Computed values

B2 TiRu by PET-OMATPES (a learned potential that was trained on r2SCAN), at its own relaxed structure and not DFT's → V/N 14.4 Å^3/atom; vs measured: volume 14.47 Å³/atom (diffraction)
scheelite-type BaMoO₄ (space group I4₁/a), on the r2SCAN structure by an optimally tuned hybrid with spin-orbit coupling → computed band gap 6.62 eV; vs measured: optical gap 4.3 eV (scheelite, powder, solid-state synthesis at 900 C, crystallite size 154 nm, UV-Vis absorption)
Ba3NiTa2O9 (space group P-3m1) by DFT-PBE → Ni spin moment 1.60 Bohr magnetons
anti-CdI2-type Ta₂C by DFT-r2SCAN → V/N 13.8 Å^3/atom; vs measured: volume 13.77 Å³/atom (293 K, diffraction)
Yb₂Ni₁₂P₇ (space group P-6) by r2SCAN+rVV10 → energy required to separate the solid into free neutral atoms 5.00 eV/atom
β-AgI (space group P6₃mc) by BEEF-vdW → bulk modulus 21 GPa; vs measured: bulk modulus 24 GPa (β)
Ca3WO6 (space group P21/c) by vdW-DF2 → V/N 13.6 Å^3/atom; vs measured: volume 12.91 Å³/atom (diffraction)
Ag₂Nb(S₂)(P₂S₆) (space group Pnma), on the r2SCAN structure by r2SCAN0 → computed direct gap E_g^dir 3.59 eV